First-principles data

## As3 In4 P1 (P3m1)
DFT (PBE) results
computed energy gap between occupied and unoccupied states: 0.000 eV

## zinc-blende GaSb (F-43m), (110) surface, 13.0 Å film
DFT (PBE) results
conduction band minimum below the vacuum level: 3.82 eV
experimental value: electron affinity 4.06 eV (single crystal, (110) face, photoelectric threshold minus gap)

## Bi1 Br3 Ga1 La2 (P4/mmm)
DFT (PBE) results
remark: doubtful: the cell and its end members may not have kept one structure
alloy formation enthalpy from the Pm-3m parent compounds La3GaBr3 and Bi3GaBr3: 26.62 meV per atom

## SnGe (P63mc)
r2SCAN meta-GGA results
near-Fermi-level density of states (DOS, window half-width ≈ 0.4 eV): 0.046 states/eV per atom
Voigt–Reuss–Hill shear modulus: 35.89 GPa
E_Hill: 88.37 GPa
C11: 107.3 GPa
C12: 33.25 GPa
C13: 21.73 GPa

## wurtzite InN
PET-MAD-S 1.6+D3(BJ) (machine-learned potential) results
volume: 15.4 Å3/atom
experimental value: volume 15.39 Å³/atom (diffraction)

## Al5 Cu3 Ni2(010) (Cm), 4.0 Å thin film
PW91 results
electron work function: 4.41 eV

## Cd1 Ga2 S4 (Fd-3m), Sb incorporated on the Cd sublattice, dopant: Sb, 25%
DFT (PBEsol) results
computed energy gap between occupied and unoccupied states: 0.000 eV

## CaCN2 (R-3m), (11-20) surface, 3.7 Å film
DFT (PBE) results
mean nearest-neighbor separation: 1.501 Å
film thickness measured between the outermost atomic centers: 1.926 Å
minimum interatomic distance: 1.234 Å

## Pb3 Se2 Te1 (Immm)
LAK results
remark: doubtful: it includes the strain energy of another functional's geometry
E_form: -0.62 eV per atom

## wurtzite MgTe(10-10) (P6_3mc), 4.0 Å thin film
r2SCAN meta-GGA results
mean nearest-neighbor separation: 2.715 Å
film thickness measured between the outermost atomic centers: 1.907 Å
minimum interatomic distance: 2.715 Å

## Mg2SnSiN4 (I-4), Cu substituting for Mg (site 2 of 2), 1 in 8
DFT (PBE) results
substitution energy E_sub: 3.29 eV

## FeB-type TiSi (Pnma), (001) surface, 5.0 Å film
DFT (PBEsol) results
specific surface energy: 2.65 J/m^2

## Cr2 Fe1 S4 (Fd-3m), neutral S interstitial, periodic cell with 28 atoms
DFT (PBEsol) results
near-Fermi-level density of states (DOS, window half-width ≈ 0.4 eV): 0.629 states/eV per atom
spin polarisation near the Fermi level: 46.31 %
net spin magnetisation per cell: 8.007 Bohr magnetons
max. atomic spin moment m_s: 2.641 Bohr magnetons

## CsCl-type CoSi(110) (Pm-3m), 5.8 Å thin film
DFT (PBE) results
near-Fermi-level density of states (DOS, window half-width ≈ 0.2 eV): 0.602 states/eV per atom
spin polarisation near the Fermi level: 3.81 %
max. atomic spin moment m_s: 0.243 Bohr magnetons

## Ge1 O2 Si1 Sr6 (Imm2)
r2SCAN meta-GGA results
remark: doubtful: it includes the strain energy of another functional's geometry
E_form: -1.53 eV per atom

## zinc blende CdSe(110) (F-43m), 6.5 Å thin film
r2SCAN meta-GGA results
mean nearest-neighbor separation: 2.608 Å
film thickness measured between the outermost atomic centers: 4.660 Å
minimum interatomic distance: 2.589 Å

## hexagonal Laves phase ScOs2, Ti incorporated on the Sc sublattice, site fraction 1/12
r2SCAN meta-GGA results
substitution energy E_sub: 0.72 eV

## Al5 In4 Ni6 (R3)
DFT (PBEsol) results
remark: doubtful: it includes the strain energy of another functional's geometry
alloy formation enthalpy from the P-3m1 parent compounds Ni2In3 and Ni2Al3: 40.26 meV per atom

## S1 Sb2 Te2 (C2/m)
DFT-LDA results
remark: doubtful
near-Fermi-level density of states (DOS, window half-width ≈ 0.2 eV): 0.059 states/eV per atom

## CoP (Pnma), (100) surface, 7.5 Å film
vdW-DF2 results
specific surface energy: 1.61 J/m^2

## vulcanite CuTe (Pmmn), neutral Cu vacancy, 32-atom cell
rVV10 results
near-Fermi-level density of states (DOS, window half-width ≈ 0.4 eV): 0.481 states/eV per atom

## Br2 Cd1 Cl2 Mg1 (Cm), 2D sheet, 3 ML
PBEsol+D3(BJ) results
remark: doubtful
ionization potential (IP): 7.35 eV

## Cs2 Ge1 I6 Pb1 (P4/m)
TPSS results
remark: doubtful: it includes the strain energy of another functional's geometry
E_form: -1.03 eV per atom

## In1 N3 Sc1 Y1(010) (Imm2), 4.7 Å thin film
DFT (PBE) results
specific surface energy: 0.83 J/m^2